DFT results

[PBEsol+D3(BJ)] chalcopyrite MgSiAs2 in I-42d, +2.25% shear strain between [100] and [001]: onset energy of strong light absorption (abs. coeff. 10/μm) = 2.224 eV, reflectance (589 nm) = 38.91 %, refractive index n (λ = 589 nm) = 4.305, extinction coefficient at 589 nm = 0.208, refractive index n (λ = 193 nm) = 1.346, extinction coefficient at 193 nm = 2.557
[DFT (PBEsol)] Ag3PS4 in Pmn21, -3.6% uniaxial strain along [010], other dimensions held: strain energy per atom = 7.726 meV/atom, stress along the uniaxial loading direction (positive for tension) = -3.256 GPa
[DFT (PBEsol)] In2AsSb in P4/nmm, started as P4/nmm: volume = 26 Å^3/atom
[DFT (r2SCAN)] HfRhGe in Pnma: formation enthalpy = -0.9 eV per atom
[DFT (r2SCAN)] MAX-phase Nb2GaC: lattice constant a = 3.138 Å, unit-cell edge length c = 13.55 Å, theoretical density = 7.690 g/cm^3, mean NN distance = 2.345 Å, min. Ga–1NN distance = 2.823 Å, longest Ga–neighbour distance in the first coordination sphere = 3.138 Å; vs experimental value: a = 3.13, c = 13.56 Å (powder), density 7.73 g/cm³ (theoretical density from lattice parameters)
[DFT (r2SCAN)] Rb2SbSeCl5 in I4mm, No. 107: reflectance (589 nm) = 10.12 %, refractive index n (λ = 589 nm) = 1.929, extinction coefficient at 589 nm = 0.070, refractive index n (λ = 193 nm) = 2.123, extinction coefficient at 193 nm = 1.039
[r2SCAN+rVV10] W2Se3Te in P-6m2, No. 187: calculated minimum direct band gap = 0.873 eV
[DFT (PBEsol)] Hf4AuZnC2 in P-6m2: formation enthalpy = -0.7 eV per atom
[DFT-LDA] Na2LiFeH6 in P-3m1, spins 120° spiral: calculated VBM–CBM gap = 0.0 eV
[mBEEF] ScPt2Zn in Fm-3m, No. 225: DOS near EF (about ±0.2 eV) = 0.499 states/eV per atom, avg. Fermi velocity vF = 7.140 10⁵ m/s
[DFT-LDA] AlInGa2PSb3 in P1, No. 1, P1 ordering, 50% unlike pairs: formation enthalpy = -0.2 eV per atom
[hybrid DFT (HSE06)] MgCd4S3Te2 in R3m, No. 160, -1.5% [0001] uniaxial strain: calculated VBM–CBM gap = 1.1 eV